* In3N2P (P3m1), +2% uniaxial strain along [11-20]: PBEsol cell volume per atom 18.5 A^3/atom
* HfNbMo2 (#225): PBEsol+DMFT maximum dynamically screened moment of a d shell in the paramagnetic state 0.160 μ_B, maximum instantaneous local moment of a d shell 1.772 μ_B, m*/m_band 1.109
* Ca2LaGaN (#123): r2SCAN+SOC cell volume per atom 23.8 A^3/atom
* LaAuSe2 (Pnnm): WC (remark: without LO-TO splitting) highest-frequency Γ mode without LO–TO splitting 222 1/cm
* Ba2MgInZn2Ga4 (#21): HSE06 (remark: doubtful) average DOS within approximately ±0.2 eV of the Fermi level 0.354 states/eV per atom
* PdNiCuIn (#2): PBEsol (remark: doubtful: the average over energy may be far from the value at the Fermi level itself, and can even change the other way) average DOS within approximately ±0.4 eV of the Fermi level 0.399 states/eV per atom
* Cd6SeS5 (#189): PET-OMat-S+D3(BJ) (machine-learned potential) elastic constant C44 7.80 GPa, Hill-averaged Poisson ratio 0.400, aggregate compressional wave velocity VP 3.933 km s⁻¹, aggregate shear-wave velocity VS 1.603 km s⁻¹, Debye temperature from elastic constants 196.5 K
* GdIr2Ga2 (#139), -2% uniaxial strain along [001]: HSE06 cell volume per atom 17.8 A^3/atom
* InPO4 (I41/amd): MS2 calculated minimum vertical band gap 3.680 eV
* Ba3Lu4O9 (#146), +2.4% biaxial strain in the (10-10) plane: B3PW91 calculated minimum vertical band gap 5.202 eV [lab value: unstrained Ba3Lu4O9 (R3): band gap = 5.64 eV (powder, diffuse reflectance)]
* Na4Ca4As3P (#215): HLE16 (remark: doubtful) directional harmonic mean hole mass ⟨1/mh*⟩⁻¹ 4.656 m0
* Ni9CdIn2 (#164): r2SCAN formation energy from the elements 0.03 eV atom⁻¹